DFT results

At the r2SCAN level, lithium molybdenum selenide (No. 176) shows an average volume per atom of 22.3 A^3/atom.

At the r2SCAN level, Cu3Ti2O6 (C2/m) shows an average volume per atom of 12.1 A^3/atom.

According to r²SCAN+rVV10, Rb2Ti5O8N2 (No. 8) has an average volume per atom of 12.8 A^3/atom.

According to HSE06, BaAg2O2 (No. 141) has an average volume per atom of 18.8 A^3/atom.

According to r²SCAN+U, Ba2NiTaO6 (No. 225) has an average volume per atom of 13.1 A^3/atom.

At the r²SCAN+U level, KCr2F7 (No. 74) shows an average volume per atom of 14.8 A^3/atom.

At the PBE level, K2Mn2FeS4 (No. 68) shows an average volume per atom of 22.1 A^3/atom.

At the r2SCAN level, Mn4FeAl8 (Immm) (no spin) shows an average volume per atom of 12.6 A^3/atom.

According to PBE, CaLa2Pt2 (No. 127) has an average volume per atom of 26.8 A^3/atom.

At the r2SCAN level, V6WOs (No. 123) shows an average volume per atom of 13.5 A^3/atom.

At the PBE level, rock salt strontium polonide shows an average volume per atom of 40.7 A^3/atom. Measurements on it find a volume of 39.23 Å³/atom (diffraction).

At the r2SCAN level, Ti7Ag4 (I4/mmm) shows an average volume per atom of 17.1 A^3/atom.

At the r2SCAN level, PbSnS3 (No. 64) shows an average volume per atom of 29.3 A^3/atom.

At the r²SCAN+U level, 2H-barium nickel trioxide (No. 194) shows an average volume per atom of 13.2 A^3/atom. When it is measured, the volume is 13.20 Å³/atom (diffraction).

According to PBE, Ba3Au2As2 (No. 71) has an average volume per atom of 31.2 A^3/atom.

At the r²SCAN+rVV10 level, mercury monoxide (No. 138) shows an average volume per atom of 17.9 A^3/atom. Measurements on HgO (Imm2) find a volume of 16.13 Å³/atom (diffraction).

According to r2SCAN, SrTcGe (P4/nmm) has an average volume per atom of 25.1 A^3/atom.

At the r²SCAN+rVV10 level, CsYbCl3 (No. 221) shows an average volume per atom of 30.8 A^3/atom.

According to r2SCAN, ν-DyBO3 (P-1) has an average volume per atom of 11.1 A^3/atom.

At the r²SCAN+U level, CsCoMn2O6 (C2/m) shows an average volume per atom of 14.9 A^3/atom.

At the r²SCAN+U+rVV10 level, Mn2AsCl (No. 164) shows an average volume per atom of 21.2 A^3/atom.

At the HSE06 level, BaHg2O2Cl2 (No. 65) shows an average volume per atom of 23.8 A^3/atom.

At the r²SCAN+U level, LiNi3O6 (No. 12) shows an average volume per atom of 10.0 A^3/atom.

According to r²SCAN+rVV10, Cs3IO4 (No. 44) has an average volume per atom of 24.0 A^3/atom.